IrLu6O12 [R-3, rhombohedral] by optB88-vdW → largest spin moment on one atom 1.545 μB
Ba2CaMnO6 [Fm-3m, cubic] by HSE06 → largest spin moment on one atom 2.442 μB
K3NaZn2Sn2 [Pm], neutral H interstitial, 32-atom cell by B3LYP → largest spin moment on one atom 0.027 μB
Cu2LaO4 [I4_1/a, tetragonal], Cd_Cu, 1 of 8 replaced by HSE06 (remark: doubtful: the cells may differ in a second way, such as a distortion that only some of them made, so their differences needn't come from the stated change) → largest spin moment on one atom 0.714 μB
Ba3Fe2NbO9 [P-3m1, trigonal] by HSE06 → largest spin moment on one atom 3.927 μB
MnP2Rb2S6(010) surface [P2_1/c, monoclinic], d_slab = 6.1 Å by PBEsol → largest spin moment on one atom 4.302 μB
rock-salt NdP(001) surface, d_slab = 8.7 Å by BLYP+U (remark: doubtful: the run may have ended in a false, metastable or unconverged electronic or spin state) → largest spin moment on one atom 3.160 μB
ordered Cs1.5Na1.5As [R-3m, rhombohedral], Si_As, 1 of 8 replaced by r2SCAN (remark: doubtful) → largest spin moment on one atom 0.455 μB
FFeO3Te(001) surface [P2_1/c, monoclinic], d_slab = 12.3 Å by r2SCAN+rVV10 (remark: not the ground state) → largest spin moment on one atom 3.960 μB
SrCuCo2F8 [Cmmm], (010) surface, 10.8 Å film by r2SCAN+rVV10 → largest spin moment on one atom 2.751 μB
MnNiS4 [C2/m, monoclinic], isolated sheet, 1L nanosheet by r2SCAN+rVV10 → largest spin moment on one atom 3.021 μB
BaMnAs2O8 [C2/m] by PBEsol+U (remark: not the ground state) → largest spin moment on one atom 2.982 μB
ordered Hf0.5Ti0.5MoWO9 [I4mm, tetragonal] by r2SCAN (remark: doubtful: the cells may be in different spin or electronic states, so their differences needn't come from the stated change) → largest spin moment on one atom 1.253 μB
Sr5Se4Te [I4/m], As substituting for Se, 1 in 16 by HSE06 (remark: doubtful) → largest spin moment on one atom 0.614 μB
F6Mn2Sn(11-20) surface [P-31m, trigonal], d_slab = 8.3 Å by r2SCAN+rVV10 → largest spin moment on one atom 4.391 μB
RbScSe2O6 [P63mc], Cl substituting for O (4-fold site), 1 in 24 by HSE06 (remark: doubtful) → largest spin moment on one atom 0.182 μB
Mg2MnO6Pb [R3, rhombohedral] by r2SCAN → largest spin moment on one atom 2.656 μB
delafossite LaCuO2 [R-3m], V substituting for Cu, 1 in 8 by r2SCAN (remark: doubtful: differences from other cells or methods may come from unequal k-meshes, smearings or other settings) → largest spin moment on one atom 1.482 μB
MnNiF6 [R-3] by r2SCAN → largest spin moment on one atom 2.651 μB
HfTi2Al2, (100) film, about 7 Å thick (on the ordered crystal's own axes), with Mg for the outermost Al by LDA → largest spin moment on one atom 0.001 μB
CuSiO3 [Pmma] by PBEsol+SOC (remark: not the ground state) → largest spin moment on one atom 0.635 μB, largest orbital moment on one atom, in size 0.064 μB
GeO4V [I4_1md, tetragonal] by WC → largest spin moment on one atom 0.862 μB
O4TiV(010) surface [Imm2, orthorhombic], d_slab = 3.8 Å by r2SCAN (remark: doubtful) → largest spin moment on one atom 0.752 μB
CoO(10-10) surface [P6_3mc, hexagonal], d_slab = 14.9 Å by BEEF-vdW (remark: not the ground state) → largest spin moment on one atom 2.149 μB
La2NiO6Pt [C2/m, monoclinic] by PBEsol (remark: not the ground state) → largest spin moment on one atom 1.436 μB
Ba3MnO9Ti2 [P-3m1, trigonal] by PBEsol+U → largest spin moment on one atom 3.015 μB
CePbRh [P-62m, hexagonal] by v2-sregTM → largest spin moment on one atom 0.008 μB
Pt2Se8SnV [C2/m, monoclinic], isolated sheet, 2 layers thick by r2SCAN+rVV10 → largest spin moment on one atom 1.345 μB
CuAlF6 [R-3] by SOGGA → largest spin moment on one atom 1.107 μB
SrMnPdAs2 [I-4m2], (100) surface, 4.2 Å film by HSEsol → largest spin moment on one atom 3.997 μB
Cu2GeO4 [C2/c, monoclinic] by LDA → largest spin moment on one atom 0.455 μB [observed: Cu2GeO4 (I41/amd): ordered moment 0.89 μB (for Cu, roughly, at 2 K, by neutron diffraction, on a powder)]
monoclinic LaTaO4 [P21/c], C substituting for O (site 3 of 4), 6.25% C by HSE06 (remark: doubtful) → largest spin moment on one atom 1.078 μB